Computed values

Crystal & Symmetry & Case & Functional & Cell volume per atom [Å^3/atom] & measured \\
\hline
In3PAs2 & I-4m2 & - & GFN1-xTB (tight binding) & 27.5 & - \\
Ba2SrTi3O9 & Cmmm & +2.4% uniaxial strain along [100] & rigid-ion Morse (force field) & 12.7 & - \\
ordered ZnS$_{0.6}$Se$_{0.4}$ & R3m & +3% biaxial strain parallel to (10$\bar{1}$0) & Stillinger-Weber (force field) & 21.7 & - \\
BaSrLaRuO$_{6}$ & R3 & - & PBE & 15.6 & - \\
CuInO$_{2}$ & P4mm & at a pressure of 8 GPa & PET-OMAD-S (machine-learned potential) & 11.1 & CuInO2 (R-3m) at ambient pressure: volume 13.60 Å³/atom (diffraction) \\
In$_{3}$Cu$_{5}$O$_{4}$ & Cm & at a pressure of 1.5 GPa & PBEsol & 15.2 & - \\
Sr$_{2}$SnTiO$_{6}$ & P4/mmm & - & rigid-ion Morse (force field) & 12.8 & - \\
CaAl2HfO6 & Imm2 & - & PBEsol & 9.9 & - \\
Au3CuBi4 & P2/m & - & PBEsol & 24.1 & - \\
ordered Cs$_{0.5}$Rb$_{0.5}$GeI$_{3}$ & Pm & - & PBEsol & 41.8 & - \\
NbWCN & P3m1 & +1.5% biaxial strain parallel to (0001) & PBE & 11.1 & - \\
ordered PbCd$_{1.5}$Zn$_{0.5}$Se$_{3}$ & P4/mmm & at a pressure of 1.5 GPa & PBEsol & 23.3 & - \\
pyrite-type PtP$_{2}$ & - & - & r2SCAN & 15.6 & volume 15.40 Å³/atom (diffraction) \\
Ti$_{2}$HgN$_{2}$ & P4mm & - & PBE & 17.2 & - \\
Zn4Te3S & Cm & - & r2SCAN+rVV10 & 25.9 & - \\
BaHgAs & P63/mmc & - & PBEsol & 29.3 & - \\
AgAlSeTe & Cc & -2.4% biaxial strain parallel to (001) & PBE & 27.8 & - \\
ordered AlP$_{0.2}$As$_{0.8}$ & R3m & -1% biaxial strain parallel to (0001) & PBEsol & 22.1 & - \\
CuAlO$_{2}$ & I$\bar{4}$2d & +2.4% biaxial strain parallel to (001) & SevenNet-0 (machine-learned potential) & 11.6 & unstrained CuAlO2 (R-3m): volume 10.04 Å³/atom (diffraction) \\
ordered InP$_{0.5}$Sb$_{0.5}$ & P3m1 & - & r2SCAN & 30.3 & - \\
TiRh & P-6m2 & - & PBEsol & 14.6 & TiRh (P4/mmm): volume 14.60 Å³/atom (diffraction) \\
ilmenite MgSnO$_{3}$ & - & - & rigid-ion Morse (force field) & 11.5 & - \\
ZrWN2 & P-6m2 & at 4 GPa & PBEsol & 10.7 & - \\
ordered Al$_{0.5}$Ga$_{1.5}$O$_{3}$ & Cm & +1.5% biaxial strain parallel to (001) & PBEsol & 10.5 & - \\
PbZrO$_{2}$Se & P4/mmm & - & LDA & 18.1 & - \\
HfCo4P2 & P42/mnm & - & PBE & 11.9 & - \\
MoAl$_{5}$ & R$\bar{3}$c & - & MACE-MPA-0 (machine-learned potential) & 15.2 & volume 15.47 Å³/atom (diffraction) \\
AuAg$_{8}$In$_{2}$Sb & Amm2 & +1.6% biaxial strain parallel to (001) & PBE & 19.8 & - \\
Fe$_{2}$CoNi & P4/mmm & - & PBEsol & 11.0 & - \\
GaAlO$_{3}$ & R32 & - & WC & 9.3 & - \\
SnSi$_{2}$C$_{3}$ & Imm2 & - & PBEsol & 11.9 & - \\
CuZnSn$_{2}$O$_{6}$ & R3 & at a pressure of 4 GPa & MACE-MPA-0 (machine-learned potential) & 11.5 & - \\